First-principles data

Crystal  Space group  Case  measured  Functional  Remark  Calculated band gap [eV]
FeSi-type OsSi  P213  -  band gap 0.34 eV (cubic)  r²SCAN0  -  1.9
goslarite (ZnSO4·7H2O)  -  -  -  optB88-vdW  -  4.9
orthorhombic CsTmCdTe3  Cmcm, No. 63  -  band gap 2.01 eV (orthorhombic)  BLYP  4f levels left out  1.6
zero-dimensional perovskite Cs4PbBr6  -  -  optical gap 3.9 eV (Pb2+ A-band transition energy)  HSE06 hybrid DFT  -  4.8
trigonal EuMg2Sb2  P-3m1, No. 164  -  -  HSE06 hybrid DFT  -  1.2
Ba2InSbSe5  Cmc21  on the r2SCAN+rVV10 structure  band gap 1.92 eV (powder)  G₀W₀@r²SCAN  -  1.8
double perovskite Sr2YTaO6  -  -  optical gap 4.7 eV (at room temperature, from the onset of optical absorption)  r²SCAN0  -  6.7
monoclinic KBaB5O9  P21/c, No. 14  -  -  HSEsol  -  6.8